## BaSrAu3Al4As in Pmm2, 1 + 1 superlattice
r2SCAN+rVV10 results
electronic density of states near the Fermi level (within about 0.4 eV): 0.444 states/eV per atom

## ordered Ga0.5Al0.5P0.75Sb0.25 in P3m1, no. 156
MACE-MPA-0 (machine-learned potential) results
bulk modulus B_0: 77 GPa

## HfBiSb in Pma2, no. 28, 2:2 superlattice
r²SCAN results
remark: doubtful
electronic density of states near the Fermi level (within about 0.4 eV): 0.334 states/eV per atom

## ordered AgAuSn0.5Ge0.5O2 in P-1, no. 2, 2:2 superlattice
SevenNet-l3i5 (machine-learned potential) results
Hill-averaged shear modulus G_H: 17.03 GPa
Young's modulus E in the Hill approximation: 46.44 GPa
Poisson's ratio (Hill): 0.363
polycrystalline longitudinal sound velocity: 3.021 km s⁻¹
transverse acoustic velocity v_T in polycrystalline form: 1.401 km s⁻¹
Debye temperature from elastic constants: 184.3 K

## SrNiS3 in P63/mmc, no. 194
r2SCAN+rVV10 results
volume per atom: 19.9 A^3/atom

## V2RuPt in Pmmm, no. 47, 1:1 superlattice
vdW-DF-cx results
electronic density of states near the Fermi level (within about 0.4 eV): 1.184 states/eV per atom

## ordered MgSe0.5S0.5 in Pca21, no. 29, 2:2 superlattice
GLLB-SC results
theoretical VBM–CBM gap: 5.47 eV

## ordered Ba0.5Ca0.5Mg2Sb2 in Cmme, no. 67, 2:2 superlattice
PBE0 results
strong-absorption onset (α = 10 μm⁻¹): 2.509 eV
optical reflectivity at a wavelength of 589 nm: 34.27 %
refractive index n (λ = 589 nm): 3.823
imaginary refractive index (589 nm): 0.055
refractive index n (λ = 193 nm): 1.111
imaginary refractive index (193 nm): 2.440

## Ta2Si in I4/mcm, no. 140
HSE06 results
volume per atom: 16.0 A^3/atom

## CoPt2NiAl4 in Pmmm, no. 47
optB88-vdW results
magnetic moment per atom: 0.07 μB per atom

## InCrFCl2 in P4/mmm, no. 123
r²SCAN results
formation energy per atom: -1.60 eV atom⁻¹

## UAsSe in P4/nmm, no. 129
BEEF-vdW results
theoretical VBM–CBM gap: 0.00 eV
experiment: band gap = 0 eV (PbFCl type, metallic, no gap)

## VSeS in P3m1, no. 156, 3:3 superlattice
MS1 results
electronic density of states near the Fermi level (within about 0.4 eV): 0.486 states/eV per atom
spin polarisation of the electronic states near the Fermi level: 60.30 %
maximum site-projected spin moment: 1.245 μ_B

## orthorhombic Ti3Sn
HSE06 results
volume per atom: 17.6 A^3/atom

## Hf2C in P-3m1, no. 164
BLYP results
volume per atom: 17.0 A^3/atom

## TiMoS2Se2 in P3m1, no. 156
r2SCAN+rVV10 results
volume per atom: 20.0 A^3/atom

## CdO in Fm-3m
r2SCAN+D3(BJ) results
strong-absorption onset (α = 10 μm⁻¹): 2.301 eV
optical reflectivity at a wavelength of 589 nm: 19.88 %
refractive index n (λ = 589 nm): 2.538
imaginary refractive index (589 nm): 0.391
refractive index n (λ = 193 nm): 1.971
imaginary refractive index (193 nm): 0.695
experiment: refractive index = 2.49 (at 671 nm, lithium light)

## Ti2Tc2NiPdAl2 in P-4m2, no. 115, 1:1 superlattice
LDA results
remark: doubtful: the average over energy may be far from the value at the Fermi level itself, and can even change the other way
electronic density of states near the Fermi level (within about 0.4 eV): 0.391 states/eV per atom

## CoPdB2 in Pmc21, no. 26, 1:1 superlattice
GGA-PBEsol results
average distance between Pd and its 7 nearest neighbours: 2.276 Å

## GdH3 in P63/mmc
r²SCAN results
electronic density of states near the Fermi level (within about 0.4 eV): 0.024 states/eV per atom
spin polarisation of the electronic states near the Fermi level: 68.07 %
maximum site-projected spin moment: 6.772 μ_B

## BiSeCl in P63mc, no. 186
LDA results
volume per atom: 27.8 A^3/atom

## NbSe2H in R3m, no. 160
r2SCAN+D3(BJ) results
ρ: 6.228 g/cm3
average distance from each atom to its closest neighbor: 2.305 Å
unit cell dimension a: 3.418 Å
length of lattice vector c: 19.91 Å
average distance between Se and its 6 nearest neighbours: 2.639 Å

## AgAuF4 in Pmmm, no. 47, 1:1 superlattice
r2SCAN+D3(BJ) results
electronic density of states near the Fermi level (within about 0.4 eV): 0.426 states/eV per atom

## ordered Cd0.5Hg0.5Se in P4/nmm, no. 129, 2:2 superlattice
HSE06 results
theoretical VBM–CBM gap: 0.00 eV